LDA gives monoclinic W2GeSi3 [Pm] an average DOS within approximately ±0.4 eV of the Fermi level of 0.157 states/eV per atom.
PET-OMat-S (machine-learned potential) gives the tetragonal MnAu4(1 1 0) surface [I4/m] (13.7 Å slab) a surface energy γ of 1.0 J/m².
HSE06@PBE gives orthorhombic SnSi7 [Cmm2] (remark: doubtful) a calculated E_g of 0.6 eV.
GGA-PBEsol gives a sheet of HfPt3S3Te4Se a calculated E_g of 0.0 eV.
HSE03 predicts that N substituting for O in wurtzite ZnO [P63mc] (4.17% N) has a calculated largest eigenvalue gap in the neighborhood of the Fermi level of 1.755 eV, a calculated E_LUMO − E_HOMO of 0.000 eV, a total magnetization of the cell of 1 Bohr magnetons and a maximum site-projected spin moment of 0.411 Bohr magnetons. In the lab, undoped ZnO (wurtzite, P63mc) shows a band gap of 3.37 eV.
HSE06@PBE gives the tetragonal zirconium dioxide(1 0 0) surface (7.2 Å slab) a calculated minimum direct energy gap of 5.396 eV. Measurements on ZrO2 (tetragonal, P42/nmc) find a smallest direct gap of 5.87 eV (film, nanostructure, 5 nm layers in Al2O3 nanolaminate, Al2O3 absorption subtracted, optical transmission and reflection).
PBE+D3(BJ) gives the As(Se) defect in trigonal WVS3Se [P3m1] (1 out of 4) an average DOS within approximately ±0.4 eV of the Fermi level of 0.482 states/eV per atom, a spin polarisation near the Fermi level of -19.12 %, a total magnetization of the cell of 2.658 Bohr magnetons and a maximum site-projected spin moment of 0.586 Bohr magnetons.
rev-vdW-DF2 predicts that the Bi(Sn) defect in trigonal ZrSnTe4 [P-3m1] (1 out of 4) (remark: doubtful: it includes the strain energy of another functional's geometry) has a substitution energy of 0.3 eV.
PET-OMat-S (machine-learned potential) gives Hf2TiNb2C2N3 [Imm2] a mean atomic volume of 11 Å³ per atom.
GGA-PBE gives the Cr(V) defect in orthorhombic ScNb2VB4 [Amm2] (1 out of 4) an a of 6.208 Å, a unit cell dimension b of 3.299 Å, a c of 8.712 Å, a mean distance between the dopant and its 6 nearest neighbours of 2.329 Å and a relative change in volume per atom of -0.490 %.
GGA-PBEsol gives orthorhombic Mg2Zn2STe3 [Pmm2] a crystallographic density D_x of 4.423 g/cm^3, an average distance from each atom to its closest neighbor of 2.535 Å, an a of 4.257 Å, a unit cell dimension b of 8.645 Å, a c of 6.062 Å and a Zn–neighbour distance averaged over the 4 closest atoms of 2.579 Å.
rev-vdW-DF2 gives the Sb(Hf) defect (next to 6 Se) in hexagonal HfSeTe [P-6m2] (-0.5% equibiaxial strain parallel to (0001), Sb doping level 25%) an a of 3.724 Å, a c of 13.55 Å, a mean distance between the dopant and its 6 nearest neighbours of 2.841 Å and a relative change in volume per atom of 0.023 %.
LDA predicts that anhydrite (calcium sulphate) [Cmcm] has a mean atomic volume of 12 Å³ per atom. Experiment gives it a volume of 12.72 Å³/atom (diffraction).
LDA gives the C54 titanium disilicide(1 0 0) surface (7.1 Å slab) an average DOS within approximately ±0.2 eV of the Fermi level of 0.643 states/eV per atom.
LDA gives the Zn(Al) defect (site 1 of 4) in monoclinic NaZrAl4 [Pm] (1 out of 16) (remark: doubtful: it includes the strain energy of another functional's geometry) a substitution energy of 0.2 eV.
GGA-PBE predicts that trigonal Ga2AlAsSb2 [P3m1] has a lowest zone-centre optic mode frequency (negative when imaginary) of 42.69 cm⁻¹.